Crystal, Symmetry, System, Method, Average volume per atom [Å^3/atom], lab value
monoclinic UMoO6, C2/m, -, r²SCAN+rVV10, 15, UMoO6 (P21/c): volume 16.21 Å³/atom (diffraction)
orthorhombic YAlSi, Cmcm, -, r²SCAN, 20, volume 19.57 Å³/atom (diffraction)
triclinic Y16MnGa15O48, P-1, -, r²SCANh, 11, -
tetragonal Cs2CaAt2I2, I4/mmm, -, r²SCAN+rVV10, 51, -
hexagonal V2CrB6, P6/mmm, spin-paired calculation, r²SCAN, 8, -
monoclinic NaHoSnGeTe4, P2/m, -, r²SCAN+rVV10, 31, -
monoclinic Na4LiCu5O6F2, P21/m, -, r²SCAN, 12, -
LuScAl, P4mm, -, r²SCAN, 23, -